DFT results

Experimentally, unstrained WS2 (R3m) has a volume of 17.74 Å³/atom (diffraction). When 3R-WS2 (space group R3m) (-1.2% uniaxial strain along [1-100]) is calculated with rev-vdW-DF2, the V/N is 17.8 Å³ per atom.
We ran PBEsol+D3(BJ) on InGaAl4N6 (space group P3m1, trigonal) (remark: doubtful: it includes the strain energy of another functional's geometry) and found that its enthalpy of formation is -1.24 eV/atom.
When ordered Si0.25Ge0.75O2 (space group P-4, tetragonal) ((001) plane strained biaxially by +2.4%, remaining dimensions unchanged) is calculated with r2SCAN50, the calculated energy band gap is 10.03 eV.
When ScCu3AuSn (space group R3m, rhombohedral) is calculated with LDA (VWN), the average DOS within approximately ±0.4 eV of the Fermi level is 0.535 states/eV per atom.
When Al3BNP3 (space group Cm, monoclinic) (at 4 GPa) is calculated with r2SCAN (remark: without LO-TO splitting), the highest-frequency Γ mode without LO–TO splitting is 713 cm⁻¹.
When Mg2AuIn (space group Fm-3m) is calculated with MACE-MPA-0 (machine-learned potential), the V/N is 20.1 Å³ per atom.
Experimentally, Cu3AsSe4 (I-42m) has a formation enthalpy of -157.2 kJ/mol (298 K, EMF). We ran HSE06 on famatinite-type Cu3AsSe4 and found that its enthalpy of formation is -0.24 eV/atom.
When YZnAsS (space group R-3m, rhombohedral) is calculated with rVV10 (remark: doubtful: the gap is so narrow that the bands may be crossed or inverted), the calculated energy band gap is 0.06 eV.
When SrInGaSnO6 (space group R3) is calculated with MACE-MPA-0 (machine-learned potential), the V/N is 13.1 Å³ per atom.
We ran PBEsol+DMFT on PtRuAl2 (space group Fm-3m, cubic) and found that its largest screened d-shell local moment in the paramagnetic phase is 0.074 μ_B, its maximum short-time (τ = 0) d-shell moment is 1.355 μ_B and its quasiparticle mass enhancement is 1.104.
When Ga3AlBSb5 (space group R3m, rhombohedral) is calculated with LDA, the calculated energy band gap is 0.00 eV.
We ran HSE06 on BaSrCdCl6 (space group Imm2) and found that its enthalpy of formation is -2.13 eV/atom.
When PtIr (space group Pmmn, orthorhombic) is calculated with PBEsol, the V/N is 14.5 Å³ per atom.
When MgZn2N2 (space group P-3m1) (+2% biaxial strain in the (0001) plane, other dimensions held) is calculated with LDA, the calculated E_g^dir is 0.250 eV.
When ScAlPAs (space group R3m, rhombohedral) is calculated with r2SCAN, the unit-cell parameter a is 4.076 Å, the unit-cell parameter c is 40.74 Å, the theoretical density is 3.023 g/cm³, the avg. NN distance r_NN is 2.471 Å, the min. P–1NN distance is 2.374 Å and the longest center-to-vertex distance in the P coordination polyhedron is 2.574 Å.
We ran rSCAN on V3Cu (space group Cmmm, orthorhombic) and found that its average DOS within approximately ±0.2 eV of the Fermi level is 0.889 states/eV per atom and its average Fermi velocity is 3.391 10⁵ m/s.
When BaKAuF6 (space group C2) (on the lattice of BaAgAuF6) is calculated with r2SCAN-L, the calculated E_g^dir is 1.522 eV.
We ran MACE-MPA-0 (machine-learned potential) on Sc3C (space group R-3m, rhombohedral) and found that its c44 is 18.20 GPa and its Hill-averaged Poisson ratio is 0.278.
We ran AM05 on ordered GaP0.25As0.25Sb0.5 (space group Pmm2, orthorhombic) and found that its enthalpy of formation is -0.20 eV/atom.
When PbSi7C8 (space group P-4m2, tetragonal) is calculated with r2SCAN, the minimum optical phonon frequency ω_min at the Γ point (imaginary modes negative) is 84.31 cm⁻¹, the average κ_L at 300 K is 136.8 W/(m K), the κ_L (⊥ c, 300 K) is 188.1 W/(m K), the κ_L along the c axis at 300 K is 34.44 W/(m K) and the mean κ_lat of the monoisotopic crystal at T = 300 K is 151.4 W/(m K).
We ran evGW0@r2SCAN on Ba2MgSe2Cl2 (space group I4/mmm, tetragonal) (lattice fixed to that of Ba2MgS2Cl2) and found that its calculated energy band gap is 3.24 eV.
We ran r2SCAN on La2Ni2SiP (space group P-6m2, hexagonal) and found that its V/N is 19.9 Å³ per atom.
When Al3GaP2Bi2 (space group C2) is calculated with MS2 (remark: doubtful: it includes the strain energy of another functional's geometry), the E_mix (ref. Al2PBi and Ga2PBi, both I-42d) is 1.410 meV per atom.
We ran rev-vdW-DF2 on SiH (space group P-3m1, trigonal) and found that its calculated E_g^dir is 2.095 eV.
When Al2ZrO5 (space group Cmcm, orthorhombic) (+0.5% equibiaxial strain in (001)) is calculated with r2SCAN, the energy relative to the unstrained structure is 0.546 meV per atom and the average in-plane stress (tensile positive) is 1.559 GPa.
When Cu2PbTe3 (space group Cm, monoclinic) is calculated with MS2, the average DOS within approximately ±0.4 eV of the Fermi level is 0.512 states/eV per atom.
We ran BLYP on MgCu3B (space group Pm-3m, cubic) and found that its average DOS within approximately ±0.2 eV of the Fermi level is 0.309 states/eV per atom.
We ran mBEEF on CsVOBr3Cl (space group P1, triclinic) and found that its E_mix (ref. CsVOCl4 and CsVOBr4, both C2) is -0.751 meV per atom.
We ran PBEsol on Cu2As (space group P4/nmm, tetragonal) and found that its ρλ along the c-axis is 12.31 10⁻¹⁶ Ω m².
When Ti6AgGa (space group P-6m2) is calculated with r2SCAN (remark: doubtful), the phonon-limited in-plane resistivity ρ_ab at 300 K is 161.7 uOhm cm, the ρ_c (phonon-limited, 300 K) is 220.5 uOhm cm, the λ is 0.923 and the electron mean free path λ (300 K) is 0.982 nm.
When La3Sn (space group I4/mmm, tetragonal) is calculated with PET-OMAD-S (machine-learned potential), the enthalpy of formation is -0.57 eV/atom.
We ran TASK on Cd5HgSe4Te2 (space group P3m1, trigonal) and found that its m_h* (harmonic average over directions) is 0.297 m_e.